DFT results

SevenNet-0 (machine-learned potential) run on NZn4 (Pm-3m) finished: volume = 13.4 Å³ per atom
LAK run on AsB5P2Sb2 (P1), P1 order with 56% unlike pairs (remark: doubtful: it includes the strain energy of another functional's geometry) finished: energy relative to the C2 order = 6.660 meV/atom
mBEEF run on Co6ScZr5 (Immm), spins ferromagnetic (remark: doubtful: it includes the strain energy of another functional's geometry) finished: formation energy = -0.46 eV per atom
MACE-MPA-0 (machine-learned potential) run on Hf5ZrSe3 (R3), on the lattice of Hf5ZrS3 finished: bulk modulus = 226 GPa
mBEEF run on ordered Sr2CaSn0.5Ge0.5Se4 (C2/m) finished: calculated smallest direct gap = 2.103 eV
PET-OMAD-S (machine-learned potential) run on HfMo3N4 (C2/m) finished: volume = 10.3 Å³ per atom
r²SCAN run on B4Cu2Mo (Immm), +0.75% uniaxial strain along [010] finished: longest distance from Cu to its first shell of neighbours = 2.325 Å, mean transverse strain = -0.198 %
r²SCAN run on AgAuZr6 (Pm-3), on the lattice of Ti6AgAu finished: mean distance to the nearest neighbour = 2.627 Å, mean distance from the Zr site to its 14 nearest neighbours = 2.966 Å
HSE06 run on β-Li3O4Ta, +1% uniaxial strain along [001] finished: calculated band gap = 6.24 eV; vs experimental value: unstrained Li3O4Ta (C2/c): smallest direct gap = 4.85 eV (diffuse reflectance)
GFN1-xTB (tight binding) run on Mo2W2S7Te (P3m1), +1.6% uniaxial strain along [11-20], other dimensions held (remark: doubtful) finished: hole mass (harmonic mean over directions) = 0.941 m_e
r²SCAN run on Ge2HfTa2 (P4/mbm), -2% uniaxial strain along [110] finished: lattice constant a = 6.896 Å, lattice constant c = 3.561 Å, density = 13.45 g/cm³, mean distance to the nearest neighbour = 2.618 Å, shortest distance from Ta to its first shell of neighbours = 2.631 Å, longest distance from Ta to its first shell of neighbours = 2.744 Å
optB88-vdW run on ordered Li2BiAlSe1.5S2.5 (P1) finished: calculated band gap = 1.30 eV
TM run on Mo4Cr3WMn4Si4 (P-43m) finished: density of states within about 0.4 eV of the Fermi level = 0.917 states/eV per atom
vdW-DF-cx run on Rh3P2 (P-4m2) (remark: doubtful: it includes the strain energy of another functional's geometry) finished: formation energy = -0.66 eV per atom
r²SCAN run on B4Mn3 (Immm) finished: density of states within about 0.2 eV of the Fermi level = 0.323 states/eV per atom, spin polarisation near the Fermi level = -1.76 %, largest spin moment on one atom = 2.373 μB; vs experimental value: ordered moment = 0.44 μB (powder, for Mn, Mn at 4(g) site, neutron diffraction)
r²SCAN run on HfNZr2 (Cmc2_1) finished: lattice constant a = 3.232 Å, lattice constant b = 17.01 Å, lattice constant c = 5.199 Å, density = 8.711 g/cm³, mean distance to the nearest neighbour = 2.241 Å, shortest distance from N to its first shell of neighbours = 2.191 Å